PdNiGe<sub>2</sub> (palladium nickel germanide) (space group P2<sub>1</sub>/m, no. 11) / PBEsol / electronic DOS in a window of about ±0.2 eV centered on the Fermi energy: 0.350 states/eV per atom
Mg<sub>4</sub>O<sub>8</sub>SiSn (space group P3m1, no. 156), uniaxial strain ∥ [0001]: +1.5% / HSE06@PBE / computed bandgap: 4.6 eV
BiO<sub>4</sub>PTa<sub>2</sub>Te<sub>4</sub> (space group Cm, no. 8) / PBEsol / avg. 1NN shell distance (Te site): 2.705 Å
C<sub>4</sub>HfSi<sub>3</sub> (space group P3m1, no. 156), pressurized to 3 GPa / PBEsol / computed direct band gap: 0.873 eV
InGa3Al2N6 (space group P3m1) / BLYP / harmonic mean of the directional hole effective masses: 0.750 m0
MnCl<sub>3</sub> (manganese chloride), 2D form / PBE / ionization potential (IP): 6.3 eV
La6ZnSnC2 (space group P4/mmm) / PBE / volume per atom: 28 Å³ per atom
epsilon-InSe (space group P-6m2) / GW (G0W0@PBE) / computed bandgap: 0.8 eV [expt.: band gap 1.31 eV (4 K, near-band-edge photoluminescence peak)]
Pt2Pd2GeSi3 (space group Pm), -4.5% biaxial strain in the (001) plane / PBEsol / electronic DOS in a window of about ±0.2 eV centered on the Fermi energy: 0.301 states/eV per atom
K<sub>3</sub>Fe<sub>2</sub>Cl<sub>7</sub> (potassium iron chloride) (space group I4/mmm, no. 139) / LDA (remark: doubtful: it includes the strain energy of another functional's geometry) / ΔH<sub>f</sub>: -1.4 eV per atom
Nb<sub>3</sub>Se<sub>7</sub>TeW (space group P3m1, no. 156), (0001) in-plane biaxial strain of +1.5% / PBE+D3(BJ) / strain energy E<sub>s</sub>: 4.977 meV/atom / mean biaxial stress (tension positive): 2.593 GPa
oldhamite (CaS) / r2SCANh+D4+SOC / computed direct band gap: 4.292 eV [expt.: smallest direct gap 5.34 eV (NaCl type, single crystal, 2 K, direct gap at X point)]
ZnGeCl6, sheet / PBEsol / nearest-neighbor distance averaged over all atoms: 2.325 Å / vertical height h between the lowest and highest atoms: 2.694 Å / unit-cell edge length a: 6.058 Å / Zn-site bond length averaged over the 6 nearest neighbours: 2.437 Å
Sb (space group Pm-3m, no. 221), pressurized to 4 GPa / r²SCAN / Fermi-surface average of v<sub>F</sub>: 16.96 10⁵ m/s
Al<sub>2</sub>C<sub>2</sub>Cd<sub>3</sub>Si<sub>3</sub> (space group P-6m2, no. 187), pressurized to 3 GPa / r2SCAN+D3(BJ) / electronic DOS in a window of about ±0.2 eV centered on the Fermi energy: 0.395 states/eV per atom
Ta2N2PF (space group Pc) / PBE+D3(BJ) / ΔH<sub>f</sub>: -1.2 eV per atom